Simulation summary

Y2LuScO6 (space group P3m1) (+0.75% biaxial strain in the (0001) plane) was studied in PBE, where its energy relative to the unstrained cell equals 1.154 meV/atom and its mean in-plane stress, positive in tension equals 2.073 GPa.

Within PBEsol, hexagonal SZn (biaxial ε∥ = +1%, (0001) plane) is found to have a computed band gap of 1.91 eV. Experimentally, unstrained SZn (2H, P63mc) has a band gap of 3.91 eV (2 K, gap at Gamma).

Within PET-OMAD-S (machine-learned potential), rhombohedral ordered SnS0.75Te0.25 (space group R-3m, No. 166) is found to have a formation energy of -0.41 eV per atom.

RuNiCo (space group P3m1) was studied in PBE (remark: doubtful: it includes the strain energy of another functional's geometry), where its formation energy equals 0.16 eV per atom.

Within PBE, hexagonal ordered Si0.5Ge0.5 (space group P63/mmc, No. 194) is found to have a formation energy of 0.35 eV per atom.

Within PBE, monoclinic ordered Sn0.5Ge0.25Si0.25 (space group Pm, No. 6) (-3% strain along [001], no Poisson relaxation) is found to have an energy relative to the unstrained cell of 9.583 meV/atom and a uniaxial stress, positive in tension of -3.469 GPa.

Within PBEsol, monoclinic MgPdTe4 (space group P21/c, No. 14) is found to have a volume of 26.4 Å³ per atom.

Within PBE0@PBE, rhombohedral ordered Ga0.5Al0.5Sb (space group R3m, No. 160) is found to have a computed band gap of 1.45 eV.

WMoPt2 (space group Pmm2) was studied in r2SCAN, where its lattice constant a equals 2.734 Å, its lattice constant b equals 4.480 Å, its lattice constant c equals 4.960 Å, its density equals 18.32 g/cm³ and its mean distance to the nearest neighbour equals 2.734 Å.

monoclinic ordered Hf0.5Zr0.5O2 (space group Pc, No. 7) (-2.4% (001) biaxial strain, out-of-plane dimension fixed) was studied in PET-OMAD-S (machine-learned potential), where its lowest optical phonon at the zone centre (negative if imaginary) equals 136.2 cm⁻¹.

monoclinic Al5Cu2Ni2Rh (space group Cm, No. 8) was studied in PBEsol, where its density of states within about 0.2 eV of the Fermi level equals 0.359 states/eV per atom.

Within MACE-MPA-0 (machine-learned potential), orthorhombic Ge2PbSi (space group Pmm2, No. 25) is found to have a volume of 26.5 Å³ per atom.

AlAsO4 (space group I-4) (-3% uniaxial strain along [001], other dimensions held) was studied in PBEsol (remark: without LO-TO splitting), where its highest zone-center phonon frequency equals 942 cm⁻¹.

CsCl-type CsH (space group Pm-3m) was studied in PBE, where its density equals 3.871 g/cm³, its mean distance to the nearest neighbour equals 3.342 Å, its lattice constant a equals 3.858 Å and its mean distance from the H site to its 8 nearest neighbours equals 3.342 Å. As measured, it has a = 3.82 Å (powder, 100 K). As measured, CsH (cubic, Fm-3m) has a density of 3.42 g/cm³ (298 K).

trigonal Cl2KTl (space group P-3m1, No. 164) (using the KTlBr2 cell parameters) was studied in PBE (remark: without LO-TO splitting), where its highest zone-center phonon frequency equals 142 cm⁻¹.

Within PBE, orthorhombic AgBi2In (space group Immm, No. 71) (biaxial ε∥ = -1%, (001) plane) is found to have a volume of 28.5 Å³ per atom.

Within PET-OMat-S (machine-learned potential), hexagonal BFeN2 (space group P-6m2, No. 187) (remark: doubtful: it includes the strain energy of another functional's geometry) is found to have a formation energy of 0.04 eV per atom.

Within rSCAN, Sn5Ge3 (space group Cm) (+2% uniaxial strain along [010]) is found to have a density of states within about 0.2 eV of the Fermi level of 0.055 states/eV per atom.

Bh CoPt (space group P-6m2) was studied in LDA, where its computed band gap equals 0.00 eV. In experiments on CoPt (P4/mmm), the band gap is 0 eV (metallic, no gap).

Within PET-MAD-S 1.6 (machine-learned potential), tetragonal Ag2BrF (space group P4/nmm, No. 129) (remark: without LO-TO splitting) is found to have a highest zone-center phonon frequency of 387 cm⁻¹.

Within HSE03, half-Heusler TbNiSb (space group F-43m) is found to have a computed band gap of 0.32 eV.

Within PBEsol, BaPbSn2O6 (space group P4/mmm) (on the lattice of BaPbTi2O6) (remark: doubtful) is found to have a hole mass (harmonic mean over directions) of 1.270 m_e.

Within r2SCAN+D3(BJ), monoclinic Al2GaP3 (space group Cc, No. 9) (biaxial ε∥ = +1.5%, (001) plane) is found to have an energy relative to the unstrained cell of 5.609 meV/atom and a mean in-plane stress, positive in tension of 2.966 GPa.

Within SevenNet-0 (machine-learned potential), Sn4CdSTe4 (space group R3m) (remark: without LO-TO splitting) is found to have a highest zone-center phonon frequency of 176 cm⁻¹.